- ZrCu2Cs2Te4 in C222, No. 21: WC volume 31.7 Å3/atom
- GaCoFeRu in P42/mmc, No. 131: DFT-PBEsol volume 12.2 Å3/atom
- CaAl2P2 in P63/mmc: MACE-MPA-0 (machine-learned potential) volume 21.4 Å3/atom
- SiHI3 in P63, No. 173, at a pressure of 2 GPa: HSE06+D3 volume 31.6 Å3/atom
- rock-salt sodium chloride, ε_biax = +1.5% in the (110) plane: DFT-PBEsol volume 22.5 Å3/atom; vs expt.: unstrained NaCl (Fm-3m): volume 21.99 Å³/atom (293 K, diffraction)
- InMg3N3 in P63/mmc, No. 194: OFR2 volume 14.4 Å3/atom
- AgNi5Se in P4/mmm, No. 123: SG4 volume 12.5 Å3/atom
- Sn3Se4 in C2/m, No. 12, ε_biax = -1% in the (001) plane: DFT-PBEsol volume 27.1 Å3/atom
- Au2InSb in P4/mmm, No. 123, +1% uniaxial deformation along [100]: PET-MAD-S 1.6 (machine-learned potential) volume 23.0 Å3/atom
- carbon ditelluride (CTe2) in Cmce, No. 64: DFT (LDA) volume 27.6 Å3/atom
- ordered Sn1.5Si1.5Pb in P3m1, No. 156: DFT (r2SCAN) volume 30.5 Å3/atom
- Cu4CdHgI8 in Amm2: DFT-PBEsol volume 31.7 Å3/atom
- MgGe6 in Cmcm, No. 63: GFN1-xTB (tight binding) (remark: doubtful: it relaxed to a cell whose proportions differ from the given one's by over 8%) volume 22.7 Å3/atom
- CsZnCdBO3Cl2 in R3, at 1.5 GPa: DFT-PBEsol volume 23.0 Å3/atom
- CrCdF6 in R-3, No. 148: DFT (r2SCAN) volume 13.3 Å3/atom; vs expt.: volume 13.42 Å³/atom (diffraction)
- tetradymite (Bi2Te2S) in R-3m, No. 166: PBEsol+D3(BJ) volume 29.5 Å3/atom; vs expt.: volume 32.29 Å³/atom (diffraction)
- CoSc2Mg2 in I4/mmm, No. 139: DFT-PBEsol volume 19.5 Å3/atom
- 2H-tantalum disulfide: rVV10 volume 19.8 Å3/atom; vs expt.: volume 19.18 Å³/atom (diffraction)
- In2BiSb in P21/m, +1.5% biaxial strain in the (100) plane: MACE-MPA-0 (machine-learned potential) volume 31.7 Å3/atom
- RuN4 in P-1, No. 2: hybrid DFT (HSE06) volume 8.4 Å3/atom
- ordered Sr0.75Ca0.25O in Cmmm, No. 65: rigid-ion Morse (force field) volume 16.1 Å3/atom
- mawsonite SnFe2Cu6S8, ε_biax = +1.5% in the (001) plane: DFT-PBEsol (remark: not the ground state) volume 17.4 Å3/atom; vs expt.: unstrained SnFe2Cu6S8 (P-4m2): volume 18.22 Å³/atom (diffraction)
- AlZnMg2 in P21/m, No. 11, P21/m ordered phase, 100% dissimilar pairs: DFT-PBEsol volume 18.5 Å3/atom
- Sc4PdPt2Ga in R-3m, +0.75% uniaxial strain along [0001]: SevenNet-0 (machine-learned potential) volume 18.4 Å3/atom
- Ta2GaC MAX phase in P63/mmc, -2% biaxial strain in the (0001) plane: PET-MAD-S 1.6 (machine-learned potential) volume 13.8 Å3/atom
- Rb2SiH6 in Fm-3m, No. 225: BLYP volume 16.3 Å3/atom
- CoZrSi in Pnma, No. 62, ε_biax = -3% in the (100) plane: HISS volume 13.8 Å3/atom
- Y2AsBi in P4/mmm: MS-B86bl volume 28.2 Å3/atom
- CdCu2Se4 in I41/a, No. 88: DFT (r2SCAN) volume 21.2 Å3/atom
- ZrCrCu in P4/nmm: DFT (r2SCAN) (remark: not the ground state; doubtful) volume 15.2 Å3/atom
- MoK2F6 in P-3m1, No. 164: DFT (r2SCAN) volume 14.9 Å3/atom
- NiGaLa2O6 in R-3, No. 148: DFT-PBEsol volume 11.4 Å3/atom